Calculated properties

tetragonal ordered RuAl0.5Ga0.5 [P4/mmm] / HSE / elastic stiffness c13: 167.2 GPa / elastic stiffness c33: 355.1 GPa / elastic stiffness c44: 130.8 GPa / ν_VRH: 0.286 / polycrystalline longitudinal sound velocity: 6.384 km s⁻¹ / transverse sound velocity v_t of the polycrystalline aggregate: 3.493 km s⁻¹
rhombohedral Zr2VMo2 [R-3m] / BLYP / calculated E_gap: 0.00 eV
Ba3Mg2Cu2P4 [P-3m1] / evGW@r2SCAN / calculated E_gap: 0.64 eV
Ruddlesden–Popper K2SrTa2O7, at a pressure of 12 GPa / HSE / calculated E_gap: 3.58 eV; vs measured: K2SrTa2O7 (I4/mmm): optical gap 3.8 eV (roughly, at an unstated temperature, by diffuse reflectance, on a powder)
rhombohedral ordered Ga0.625Al0.375N [R3m] / PET-OMAD-S (machine-learned potential) / formation enthalpy: -0.93 eV atom⁻¹
orthorhombic Mg3MoN4 [Pmn21] / r²SCAN / lowest Γ-point phonon frequency excluding acoustic modes (imaginary reported as negative): 150.1 1/cm
AgNCO [Cmcm], -0.8% biaxial strain in the (010) plane / MACE-MPA-0+D3(BJ) (machine-learned potential) / strain energy: 0.201 meV atom⁻¹ / mean biaxial stress (tension positive): -0.268 GPa
Ca4Ru3IrGa2Si2 [Fmm2] / PET-MAD-S 1.6 (machine-learned potential) / transverse sound velocity v_t of the polycrystalline aggregate: 2.538 km s⁻¹ / Debye temperature from elastic wave velocities: 302.2 K